CaCdPb [No. 189] by DFT (PBE) => cell volume per atom 28.7 A^3/atom
WS3 [No. 129] by AM05 (remark: doubtful: it relaxed to a cell whose proportions differ from the given one's by over 8%) => cell volume per atom 28.7 A^3/atom
Hf3Zr4N7 [No. 12], biaxially strained by +2% in the (100) plane by DFT-LDA => cell volume per atom 11.7 A^3/atom
TiCo6Ge6 [P6/mmm], +1% biaxial strain in the (11-20) plane by DFT (PBEsol) => cell volume per atom 12.7 A^3/atom
Bi [No. 129] by DFT-LDA (remark: doubtful) => cell volume per atom 32.8 A^3/atom [experiment: Bi (R-3m): volume 35.07 Å³/atom (78 K, diffraction)]
Fe2NiSi [F-43m] by PET-OMat-S (machine-learned potential) => cell volume per atom 11.2 A^3/atom
S [P3121] by SevenNet-0 (machine-learned potential) (remark: doubtful: it relaxed to a cell whose proportions differ from the given one's by over 8%) => cell volume per atom 31.4 A^3/atom [experiment: S (Fddd): volume 26.15 Å³/atom (293 K, diffraction)]
Pt7Si4 [No. 44], P = 8 GPa by DFT (PBEsol) => cell volume per atom 14.1 A^3/atom
W2GeSi3 [No. 38], biaxially strained by -2.25% in the (001) plane by DFT (PBEsol) => cell volume per atom 13.3 A^3/atom
Ti2Pt2GeSi [Pmn21], +0.5% uniaxial strain along [010] by MACE-MPA-0 (machine-learned potential) => cell volume per atom 15.5 A^3/atom
RuGe2 [No. 64], biaxially strained by +2% in the (001) plane by r2SCAN meta-GGA => cell volume per atom 16.4 A^3/atom
MnC2O6 [No. 14], biaxially strained by -1.2% in the (001) plane by r2SCAN+D3(BJ) => cell volume per atom 13.2 A^3/atom [experiment: unstrained MnC2O6 (C2/c): volume 14.68 Å³/atom (diffraction)]
PdPtSi2 [Pmn21], +1% biaxial strain in the (001) plane by DFT (PBE) => cell volume per atom 15.4 A^3/atom
LiTaRu2 [Fm-3m] by DFT (PBE) => cell volume per atom 14.3 A^3/atom
Fe3Co2Ni [No. 65] by PET-OMat-S (machine-learned potential) => cell volume per atom 11.4 A^3/atom
InBN2 [No. 160] by DFT (PBE) => cell volume per atom 10.8 A^3/atom
CuPt-type InGaAs2 by r2SCAN meta-GGA => cell volume per atom 25.6 A^3/atom
Ba3HfTi2O9 [No. 123], P = 3 GPa by PET-OMat-S (machine-learned potential) => cell volume per atom 13.5 A^3/atom
Ti2CN [R-3m], at 2.5 GPa by r2SCAN+rVV10 => cell volume per atom 9.7 A^3/atom
calcite-type GaBO3, biaxially strained by -1.5% in the (0001) plane by PET-OMat-S (machine-learned potential) => cell volume per atom 8.8 A^3/atom [experiment: unstrained GaBO3 (R-3c): volume 8.53 Å³/atom (100 K, diffraction)]
AgIn5Te8 [No. 5] by DFT (PBEsol) => cell volume per atom 34.2 A^3/atom
MoTi2Se6 [C2/m] by r2SCAN+rVV10 => cell volume per atom 21.2 A^3/atom
rutile HfO2, biaxially strained by -1% in the (001) plane by DFT (PBE) => cell volume per atom 12.5 A^3/atom [experiment: unstrained HfO2 (P21/c): volume 11.53 Å³/atom (diffraction)]
β-ZnP2O6, biaxially strained by -1% in the (001) plane by DFT (PBEsol) => cell volume per atom 13.2 A^3/atom [experiment: unstrained ZnP2O6 (Cc): volume 13.17 Å³/atom (293 K, diffraction)]